Calculated properties

crystal; space group; case; lab value; theory; remark; result
PbLaTi2O6; R32; -; -; DFT (PBEsol); -; formation energy per atom -2.88 eV per atom
W3SnS4Te4; P3m1; -; -; r²SCAN+D3(BJ); -; volume per atom 22.7 Å3/atom
Ti4W2CN; P-3m1; -; -; DFT (r2SCAN); -; volume per atom 13.3 Å3/atom
In2Al2SbPAs2; P1; P1 order with 56% unlike pairs; -; DFT (PBE); -; formation energy per atom -0.28 eV per atom
GeSi5; P3m1; +2% biaxial strain in the (0001) plane; -; DFT (PBE); -; volume per atom 21.7 Å3/atom
Co2Cu; P4/mmm; -; -; LDA (VWN); -; magnetic moment per atom 1.18 Bohr magnetons per atom
Nb3CrN4; Imm2; at 3 GPa; -; DFT (r2SCAN); -; total density of states (TDOS) at E_F 0.344 states/eV per atom
CuCo2AuSn2; P-3m1; -; -; DFT-LDA; doubtful: it includes the strain energy of another functional's geometry; formation energy per atom 0.06 eV per atom
cubic LaAlO3; -; +1.2% biaxial strain in the (111) plane; unstrained LaAlO3 (perovskite): band gap = 5.6 eV (d-state bandgap); HSE06@PBE; -; theoretical E_gap 5.10 eV
BiBa2NbO6; P4/mmm; -; -; DFT (PBE); -; "volumetric mass density 6.897 g/cm^3; mean NN distance 2.268 Å; cell length a 4.328 Å; lattice constant c 8.645 Å; average distance from the Bi site to its 4 nearest neighbors 2.164 Å"
CaC2-III; -; -; CaC2 (P-1): volume = 16.32 Å³/atom (diffraction); DFT-LDA; -; volume per atom 15.0 Å3/atom
wurtzite ZnS; -; +3% uniaxial strain along [1-100]; -; Stillinger-Weber (force field); -; "strain energy E_s 3.237 meV per atom; uniaxial stress σ (positive in tension) 1.848 GPa"
Ca3CrO4F; I4/mcm; -; -; DFT (r2SCAN); -; largest single-site spin moment (m_max) 2.690 μB
NaPt4Sb2; R-3m; on the lattice of NaCu4Sb2; -; DFT (PBE); -; theoretical E_gap 0.00 eV
Sn2CGe; P-4m2; -; -; PET-OMAD-S (machine-learned potential); -; softest optical mode frequency at q = 0 (negative if unstable) 79.88 cm-1
Ni2GeSi; Pmc21; -1.5% biaxial strain in the (100) plane; -; PET-MAD-S 1.6 (machine-learned potential); -; volume per atom 12.5 Å3/atom